We ran GGA-PBEsol on In3 La1 Si2 in P6/mmm and found that its heat of formation is -0.01 eV per atom.

When CsCl-type TlBr is calculated with GGA-PBE, the hole eff. mass (directional harmonic avg.) is 0.418 m₀. Experiment gives TlBr (Pm-3m) a hole mass of 0.7 m_e (cubic, polaron).

We ran r²SCAN on NaBa2LaTi4O12 in P4/mmm (remark: doubtful: it includes the strain energy of another functional's geometry) and found that its heat of formation is -3.35 eV per atom.

When As1 Ga1 In1 Sb1 in P3m1 is calculated with GGA-PBEsol, the V/N is 28.4 Å³/atom.

When Bi2 Ge1 Te4 in R3m (+3% equibiaxial strain in (0001)) is calculated with rVV10, the strain component in the direction normal to (0001) is -3.179 %.

We ran GGA-PBEsol on Nb2 Ta1 W3 in Pm and found that its V/N is 16.5 Å³/atom.

When C14 TiZn2 is calculated with optB86b-vdW (remark: doubtful), the DOS within ~0.4 eV of E_F is 1.107 states/eV per atom.

We ran SevenNet-0 (machine-learned potential) on Ba4 O1 Rb1 Sb3 in I4/mcm and found that its V/N is 38.4 Å³/atom.

We ran PBE+D3(BJ) on α-MgCl2 (+2% equibiaxial strain in (0001)) and found that its static k value is 5.7.

We ran HSE06@PBE on ordered Sn0.5Ge0.5O2 in P2/c (-1% equibiaxial strain in (001)) and found that its computed band-gap energy is 2.99 eV.

We ran GGA-PBE on a sheet of Mo1 Se2 (uniaxially strained by +1% along a shortest lattice vector) and found that its minimum optical phonon frequency ω_min at the Γ point (imaginary modes negative) is 161.3 1/cm.

When CdCl2 in P42/mnm is calculated with r²SCAN, the density is 3.984 g/cc, the mean nearest-neighbour distance is 2.622 Å, the unit-cell parameter a is 6.229 Å, the cell parameter along the c axis is 3.938 Å and the minimum distance from Cd to any other atom is 2.622 Å. In the lab, CdCl2 (R-3m) shows a density of 4.047 g/cm³ (298 K, specific gravity).

We ran r²SCAN on Ga6 N5 P1 in Cm and found that its computed band-gap energy is 0.00 eV.

When As1 B2 Sb1 in R3m is calculated with GGA-PBE, the computed smallest direct gap is 1.285 eV.

When S in P3_121 is calculated with r²SCAN, the V/N is 26.9 Å³/atom. Experimentally, S (Fddd) has a volume of 25.78 Å³/atom (diffraction).

When Al4 Ni3 Pt1 in P4/mmm is calculated with GGA-PBEsol, the DOS within ~0.2 eV of E_F is 0.396 states/eV per atom.

We ran PBE+rVV10L on a sheet of Ga2 Mn1 S4 (isotropic in-plane strain of +2.25%) (remark: doubtful) and found that its WF is 5.73 eV.

We ran GGA-PBEsol on a sheet of MnBr2 (+0.5% biaxial strain in its plane) (remark: without LO-TO splitting) and found that its maximum zone-center phonon frequency (no LO-TO splitting) is 237 1/cm.

When WNbSi4 in Cmmm is calculated with PET-OMAD-S (machine-learned potential), the minimum optical phonon frequency ω_min at the Γ point (imaginary modes negative) is 175.9 1/cm.

We ran PET-OMat-S (machine-learned potential) on Ca1 S4 Ti2 in I4_1/amd and found that its V/N is 19.9 Å³/atom.

We ran r²SCAN+D3(BJ) on Al3 As2 Ga1 Sb2 in Amm2 and found that its polycrystalline shear wave velocity is 2.959 km/s and its Debye temperature (elastic) is 331.9 K.

When A-Gd2O3 is calculated with HSEsol, the largest local spin magnetic moment μ_spin is 6.842 μ_B.

When ordered Sn1.5Ge3.5C in Cm is calculated with GGA-PBE (remark: doubtful), the DOS within ~0.4 eV of E_F is 0.176 states/eV per atom.

We ran GGA-PBEsol on O6 Pb2 Sc1 V1 in P4/mmm and found that its V/N is 12.4 Å³/atom.